First-principles data

* Ga<sub>2</sub>SeS (No. 10), sheet, layer number N = 1: HISS electron affinity 3.36 eV
* Rh2Te (P31m), neutral Te vacancy (site 1 of 2), 27-atom cell, Rh-rich: PBEsol defect formation energy 2.80 eV
* Ti<sub>2</sub>TaNbAl<sub>10</sub>Hg<sub>2</sub> (No. 25), two solute atoms far from each other: r²SCAN+rVV10 density of states within about 0.4 eV of the Fermi level 0.461 states/eV per atom
* Sc<sub>3</sub>CP (No. 63): PBEsol density of states within about 0.2 eV of the Fermi level 0.836 states/eV per atom, shear modulus (Hill average) 71.34 GPa, Young's modulus (Hill average) 177.6 GPa, Poisson's ratio (Hill average) 0.245, longitudinal speed of sound in a polycrystal 7.587 km/s, transverse speed of sound in a polycrystal 4.411 km/s
* Cu2Ni3Pd2 (Cm): LDA (remark: doubtful: it includes the strain energy of another functional's geometry) energy of mixing from Cu2Pd5 and Cu2Ni5 in the C2/m structure 36.07 meV/atom
* Sc<sub>6</sub>Zn<sub>4</sub>CdSi (No. 65): r2SCAN volume 18.8 Å³ per atom
* W2Si (I4/mcm), Sn substituting for Si, 1 in 8: HSE06 substitution energy 4.26 eV
* CdSn4Te5 (I4/m), (100) surface, 14.8 Å film: HSE06 (remark: doubtful: it includes the strain energy of another functional's geometry) surface energy 0.21 J/m²
* CoNiCu<sub>6</sub> (No. 156): PBEsol volume 11.1 Å³ per atom
* Pb<sub>5</sub>SSe<sub>2</sub>Te<sub>2</sub>(001) slab (No. 71), 11.0 Å thick: WC electron affinity 3.99 eV
* Hf11ZrFe2Ni2 (Amm2): PET-OMat-S (machine-learned potential) energy of formation -0.16 eV per atom
* Hf4ZrSe10 (C2/m): rev-vdW-DF2 energy of formation -1.35 eV per atom
* YPo(10-10) slab (No. 225), 6.3 Å thick: r2SCAN work function 3.28 eV
* FeSi2 (Cmce), Cr substituting for Fe (site 2 of 2), 1 in 8: HISS+SOC (remark: doubtful) computed widest gap near the Fermi level 1.380 eV [observed: undoped FeSi2 (β, Cmce): band gap 0.85 eV (direct, approximate)]
* copper germanium sulfide (No. 44), Ag substituting for Ge, 1 out of 5: optB88-vdW density of states within about 0.4 eV of the Fermi level 0.348 states/eV per atom
* PdAuSn6Sb2 (C2), (100) surface, 17.4 Å film: HSE06 (remark: doubtful: it includes the strain energy of another functional's geometry) surface energy 0.36 J/m²
* SrYAuSe<sub>3</sub> (No. 63), Bi substituting for Se (6-fold site), 1 out of 18: HSE06 computed widest gap near the Fermi level 1.112 eV, computed gap between filled and empty levels 0.000 eV
* NiAl2O4 (Imma), neutral Ni-on-Al antisite (6-fold site), 28-atom cell: PBEsol net spin moment of the cell 9 μB, largest spin moment on one atom 1.387 μB
* FeCo<sub>2</sub>B, (010) film, approximately 10 Å thick: HSEsol (remark: doubtful) work function 3.95 eV
* Ga8As7Sb (Pm), neutral As vacancy (site 4 of 7), 32-atom cell, from the pure elements: PBEsol defect formation energy 2.80 eV
* CeAl (No. 63): BEEF-vdW net moment 0.45 μB per atom [observed: saturation moment per atom 0.8 μB (in a saturating field, 2 K, magnetisation at 140 kOe)]
* Ag<sub>3</sub>Cu<sub>2</sub> (No. 129): r2SCAN energy of formation 0.04 eV per atom
* Zr<sub>4</sub>Al(001) slab (No. 87), 8.5 Å thick: PBEsol surface energy 1.69 J/m²
* Cs2ZnCl4F (P4/mmm): r2SCAN (remark: doubtful: the cell and its end members may not have kept one structure) energy of mixing from Cs2ZnF5 and Cs2ZnCl5 in the P4/mmm structure 24.33 meV/atom